First-principles data

calcium lead bromide (CaPb<sub>2</sub>Br<sub>6</sub>) in No. 149 | rev-vdW-DF2 | mean atomic volume: 35 Å³/atom
V<sub>3</sub>B<sub>3</sub>C in No. 63 | DFT-r2SCAN | mean atomic volume: 8 Å³/atom
intermetallic ScTc in No. 51 | DFT-r2SCAN | mean atomic volume: 17 Å³/atom
Li7Si2 in Fm-3m | DFT-r2SCAN | mean atomic volume: 15 Å³/atom
GaTeCl in No. 29 | r²SCAN+D4 | mean atomic volume: 31 Å³/atom; vs measured: GaTeCl (Pnnm): volume 28.80 Å³/atom (diffraction)
Sr<sub>3</sub>Pb<sub>5</sub>TeBr<sub>14</sub> in No. 8 | HSE06+D3 | mean atomic volume: 30 Å³/atom
Sr2InSbO6 in P21/c | DFT-r2SCAN | mean atomic volume: 13 Å³/atom
intermetallic Sc<sub>2</sub>Pt<sub>3</sub>In in No. 164 | DFT-r2SCAN | mean atomic volume: 18 Å³/atom
Ti2IrGa in Fm-3m | DFT-PBE | mean atomic volume: 16 Å³/atom
magnesium silver silicide (Mg<sub>9</sub>AgSi<sub>5</sub>) in No. 82 | DFT-r2SCAN | mean atomic volume: 21 Å³/atom
Cs₂CeF₆ in P3̄m1 | DFT-r2SCAN | mean atomic volume: 21 Å³/atom
cesium indium chloride (CsInCl<sub>3</sub>) in No. 225 | r²SCAN+rVV10 | mean atomic volume: 32 Å³/atom
cesium palladium hydride (CsPd<sub>2</sub>H<sub>4</sub>) in No. 123 | DFT-r2SCAN | mean atomic volume: 18 Å³/atom
H5O2F in P21 | r²SCAN+rVV10 | mean atomic volume: 9 Å³/atom
thorium aluminum carbide (Th<sub>2</sub>Al<sub>2</sub>C<sub>3</sub>) in No. 12 | DFT-PBEsol | mean atomic volume: 15 Å³/atom
barium molybdenum oxide (Ba<sub>2</sub>MoO<sub>5</sub>) in No. 33 | DFT-r2SCAN | mean atomic volume: 15 Å³/atom